First-principles data

RPBE predicts that BaHo2ZnO5 (Pnma) has a lattice constant a of 12.489 Å, a lattice constant b of 5.781 Å and a lattice constant c of 7.195 Å. In the lab, it shows a = 12.342, b = 5.712, c = 7.071 Å (diffraction, on the paper's own axes).
rVV10 gives CdCl2-type CoCl2 (remark: in its own antiferromagnetic order) a magnetic moment of 0.00 μB per atom.
PBE+U predicts that hexagonal Fe2P has a volume of 13.4 Å³ per atom. In the lab, it shows a volume of 10.77 Å³/atom (diffraction).
DFT-LDA predicts that brownmillerite Sr2Co2O5 (Ima2) has a formation energy of -2.11 eV per atom.
DD-r²SCANH predicts that RbAuI3 (C2/m) (on the r2SCAN+rVV10 structure) (remark: without spin–orbit coupling, which may invert its bands) has a calculated band gap of 0.95 eV. Experimentally, it has a band gap of 1.11 eV (distorted double perovskite, monoclinic, powder absorption spectroscopy).
LAK predicts that full-Heusler Ru2MnGe has a spin moment of Mn of 3.60 μB. As measured, it has an ordered moment of 3.8 μB (for Mn, neutron diffraction).
HSE06 hybrid DFT predicts that hexagonal YAlO3 (P63/mmc) (on the r2SCAN structure) has a calculated least direct gap of 5.70 eV.
r²SCAN+D3 gives PbCu2O2 (C2/c) a volume of 14.6 Å³ per atom. Experiment gives it a volume of 15.08 Å³/atom (diffraction).
vdW-DF2 predicts that perovskite KCoF3 (Pm-3m) has a formation energy of -2.57 eV per atom.
HSE06 hybrid DFT gives CeNi2Al3 (P6/mmm) a lattice constant a of 5.347 Å and a lattice constant c of 4.010 Å. Measurements on it find a = 5.28, c = 4.04 Å (CaCu5 type superstructure).
DFT (PBEsol) gives B1 CaO (on the r2SCAN structure) (remark: on the structure from r²SCAN, of the electrons alone, at long wavelengths) a refractive index of 1.96 and a birefringence of 0.000. When it is measured, the refractive index is 1.838 (free lime in clinker).
r²SCAN+U predicts that T′-Nd2CuO4 (remark: in its own antiferromagnetic order; 4f moments left out) has a magnetic moment of 0.00 μB per atom.
MACE-MPA-0 (a learned potential that was trained on PBE), at its own relaxed structure and not DFT's predicts that delta-Ni2Si has a volume of 10.9 Å³ per atom. In experiments on Ni2Si (Pnma), the volume is 10.87 Å³/atom (diffraction).
r²SCAN+D3 gives gamma-Ge3N4 (Fd-3m) a formation energy of -0.13 eV per atom. In experiments on Ge3N4 (phase not stated), the formation enthalpy is -61.9 kJ/mol (298 K).
AM05 predicts that sillenite Bi12TiO20 has a lattice constant a of 10.203 Å. In the lab, it shows a = 10.202 Å (γ-Bi2O3-like (bcc), oxygen content 40-δ, powder X-ray diffraction).
r²SCAN0 predicts that TlSe-type TlS has a volume of 26.6 Å³ per atom. In experiments on it, the volume is 25.76 Å³/atom (diffraction).